Simulation summary

Sr4O3F2 [C2/m] by HSEsol -> theoretical min. direct gap 4.712 eV
CaHOF [Pmn21], (100) surface, 10.6 Å film by LDA -> theoretical min. direct gap 4.193 eV
tin silicide (Sn2Si5) [#12], (100) slab, 16.4 Å film, hydrogen-capped by LDA -> theoretical min. direct gap 0.276 eV
Sb4S3Te3 [P2/m], sheet, 3 layers by TPSS (remark: doubtful: the gap is so narrow that the bands may be crossed or inverted) -> theoretical min. direct gap 0.208 eV
Sc3NO3(010) surface [#11], 6.3 Å film by HLE16 -> theoretical min. direct gap 2.933 eV
magnesium lead selenide (MgPb4Se5) [#12], (100) slab, 6.1 Å film by HSE06 -> theoretical min. direct gap 1.638 eV
yttrium lutetium oxide (YLuO3) [#148], (0001) slab, 9.9 Å film by HSEsol -> theoretical min. direct gap 3.859 eV
AgBiSF2(100) surface [#63], 5.7 Å film by HSE06 -> theoretical min. direct gap 3.652 eV
HfPtSe3Te [#8], two-dimensional structure, 2 layers by HSE06+D3(BJ) -> theoretical min. direct gap 0.638 eV
barium metatantalate [#12] by HISS+SOC -> theoretical min. direct gap 6.549 eV, hole conductivity effective mass (directional harmonic mean) 1.267 m₀; vs observed: BaTa2O6 (tetragonal, P4/mbm): band gap = 3.8 eV
Cu2HgGeS3Te [Cm], (010) surface, 11.9 Å film by HISS+SOC -> theoretical min. direct gap 1.982 eV
cesium borohydride, (001) slab, about 14 Å thick (on the ordered crystal's own axes), with F for the outermost H by HISS -> theoretical min. direct gap 6.973 eV
Mg2BN2Br, (010) slab, about 10 Å thick, with Ga for the outermost B by HISS -> theoretical min. direct gap 3.560 eV
calcium indium antimonide (Ca4InSb) [#123], (101) slab, 4.3 Å film by HSE06 -> theoretical min. direct gap 0.468 eV
rubidium aluminate(110) surface [#122], 4.0 Å film by HSE06 -> theoretical min. direct gap 3.900 eV
lead tin telluride (PbSn2Te3) [#71], (100) slab, 9.0 Å film by PBEsol -> theoretical min. direct gap 0.535 eV
Ga3NPSb(010) surface [#8], 5.6 Å film by HSE06 -> theoretical min. direct gap 1.416 eV
MgGaNO(100) surface [#29], 8.4 Å film by r2SCAN -> theoretical min. direct gap 2.188 eV
Hg3S2Te(010) surface [#9], 6.5 Å film by HSEsol -> theoretical min. direct gap 1.624 eV
monoclinic gallium telluride, two-dimensional structure, 1 layer by PBE0@PBE -> theoretical min. direct gap 2.775 eV; vs observed: GaTe (C2/m): band gap = 1.67 eV (nanostructure, 4 layers, room-temperature photoluminescence peak)
KGeNO(100) surface [#29], 5.7 Å film by r2SCAN -> theoretical min. direct gap 2.634 eV
lanthanum cobalt nitride (LaCoN3) [#12], (010) slab, 6.0 Å film by HISS -> theoretical min. direct gap 1.145 eV
titanium tin oxide (Ti2SnO6) [#162], (11-20) slab, 10.0 Å film by HISS+SOC -> theoretical min. direct gap 4.824 eV
Rb2TeCl2Br4(101) surface [#87], 12.2 Å film by SCAN+rVV10 -> theoretical min. direct gap 2.518 eV
scandium niobium oxide (ScNb2O6) [#14], (010) slab, 9.5 Å film by r2SCAN -> theoretical min. direct gap 0.610 eV
zinc-blende beryllium polonide(110) surface, 12.3 Å film by HISS+SOC -> theoretical min. direct gap 2.055 eV
francium lithium arsenide (FrLi2As) [#59], (010) slab, 14.1 Å film by HISS -> theoretical min. direct gap 1.300 eV
titanium dioxide(001) surface [#62], 9.0 Å film by r2SCAN -> theoretical min. direct gap 3.162 eV; vs observed: bulk TiO2 (anatase, I41/amd): smallest direct gap = 3.98 eV (experiment quoted from earlier work)
ordered GeSe0.25Te0.75(110) surface [#13], 10.4 Å film by HSE06 (remark: doubtful: the cells may differ in a second way, such as a distortion that only some of them made, so their differences needn't come from the stated change) -> theoretical min. direct gap 1.296 eV
magnesium telluride, (010) slab, about 14 Å thick by HSE12 -> theoretical min. direct gap 3.545 eV
TaN [I41md] by HISS+SOC -> theoretical min. direct gap 1.186 eV
InSb3STe5 [#8], two-dimensional structure, 2 layers by HISS -> theoretical min. direct gap 0.920 eV